Compound; Symmetry; Method; Result; expt.
Mg4Pd2In5; No. 10; r2SCAN; "average Bader charge of Mg 1.55 e; average Bader charge of Pd -1.73 e; average Bader charge of In -0.55 e"; -
TlSbBr4; No. 15; r2SCAN+rVV10; "number of electrons in occupied 6s states per Tl atom 2.0; centre of gravity of the occupied Tl 6s states with respect to the top of the valence band -3.33 eV; number of electrons in occupied 6p states per Tl atom 0.8; number of electrons in occupied 5s states per Sb atom 1.9; centre of gravity of the occupied Sb 5s states with respect to the top of the valence band -7.76 eV; number of electrons in occupied 5p states per Sb atom 2.2"; -
NaPt5Ge2; No. 71; r2SCAN; "σ_abs/V for a small spherical nanoparticle in water at λ = 400–700 nm 15 μm²/μm³; σ_abs/V for a small spherical nanoparticle in water at λ = 700–1350 nm 5.0 μm²/μm³"; -
Sr2CaIn2As4; No. 12; r2SCAN+rVV10; "Pugh ratio (K/G) 1.90; longitudinal acoustic velocity 3.92 km s⁻¹; transverse speed of sound 2.18 km s⁻¹; mean acoustic wave velocity 2.43 km s⁻¹; Debye temp. 241 K; κ_min 0.51 W/m·K"; -
Y2Pd4InSn; No. 164; r2SCAN; formation enthalpy -0.89 eV atom⁻¹; -
NiAu2(CN)8·8H2O; No. 2; r2SCAN+rVV10; magnetisation μ_0M 0.046 T; -
Na2CaVCl6; R3; r2SCAN+U; magnetic moment per atom 0.30 μB per atom; -
KTl3In2Br6; No. 12; r2SCAN+rVV10; "electron m* at 14° relative to [10−1] 0.37 m_e; electron mass transverse to that direction 0.41 m_e"; -
La3Y4Te8; No. 12; r2SCAN+rVV10; resistivity × MFP, worst axis 25.1 ×10⁻¹⁶ Ω m²; -
SrSiN2; No. 64; HSE06; calculated bandgap 3.81 eV; SrSiN2 (P21/c): optical gap = 4.2 eV (roughly, at an unstated temperature)
In2Nb3F9; C2/m; r2SCAN; "shortest Nb–F bond length 2.08 angstrom; shortest In–F bond length 2.39 angstrom"; -
SrAl2O4; P63; r2SCAN shifted to the HSE06 gap; "refractive index in the long-wavelength limit 1.63; electronic part of the relative permittivity (ε_el) 2.66; RI at 589 nm 1.64; optical birefringence (λ → ∞) 0.008; 589 nm birefringence 0.008; Abbe number V_d 60"; SrAl2O4 (P21): refractive index = 1.649 (at 589 nm, least principal value)